Calculations on Th2S3-type Ti2O3 (Pnma) (+3% biaxial strain in the (001) plane) with PBE yield a V/N of 9.6 Å^3/atom. Experiment gives unstrained Ti2O3 (R-3c) a volume of 10.44 Å³/atom (diffraction).

Calculations on copper(I) oxide (R-3m, No. 166) (+2.4% uniaxial strain along [1-100]) with PET-OMAD-S (machine-learned potential) yield a V/N of 21.3 Å^3/atom. Experiment gives unstrained Cu2O (Pn-3m) a volume of 12.97 Å³/atom (diffraction).

Calculations on ZrHfGe2O8 (P2, No. 3) (+0.5% biaxial strain in the (100) plane) with r2SCAN yield a length of lattice vector a of 5.401 Å, a b of 5.474 Å, a cell parameter along the c axis of 5.651 Å, a theoretical density of 6.140 g/cm3, a mean NN distance of 1.909 Å and a minimum first-shell coordination distance d_min of Hf of 2.034 Å.

With LDA, we obtain for SnCdO2 (P4mm, No. 99) (remark: doubtful: it includes the strain energy of another functional's geometry) an E_f of -1.17 eV atom⁻¹.

With PW91, we obtain for Ca2SSe (P-6m2, No. 187) a theoretical VBM–CBM gap of 2.54 eV.

Calculations on Fe5Co6Pt2Ni (P4mm) (+1.5% uniaxial strain along [110]) with EAM (force field) yield a strain energy Es of 1.674 meV/atom and a uniaxial stress (+ tensile, − compressive) of 3.101 GPa.

Calculations on Hf2SrBaO6 (Fm-3m, No. 225) with HSE03 yield a theoretical VBM–CBM gap of 4.93 eV.

With PBEsol, we obtain for GeHf2O6 (C222) (at 0.5 GPa) a theoretical VBM–CBM gap of 4.45 eV.

Calculations on AlMn3 (I4/mmm, No. 139) (+1% biaxial strain in the (001) plane) with PBE yield a density of states N(E) averaged over approximately EF ± 0.2 eV of 0.940 states/eV per atom, a mean Fermi velocity ⟨vF⟩ of 2.565 10⁵ m/s, an electron spin polarization in an energy window around EF of -50.59 % and a largest single-site spin moment (m_max) of 2.525 μ_B.

Calculations on rutile SnO2 (P42/mnm) (started as Imma) with LDA yield a B0 of 189 GPa. When it is measured, the bulk modulus is 218 GPa (rutile, K' assumed 7).

Calculations on Sn3Ni3Ti2Hf (Imm2, No. 44) (+1.6% uniaxial strain along [001], other dimensions held) with PBE (remark: doubtful) yield an effective mass of electrons of 0.71 m0.

Calculations on InSc2N3 (P-3m1, No. 164) (-2% biaxial strain in the (10-10) plane) with PBEsol yield a harmonic average of the effective mass of holes over crystal directions of 0.400 m0, a strain energy Es of 13.27 meV/atom and an average in-plane normal stress (+ tensile, − compressive) of -9.492 GPa.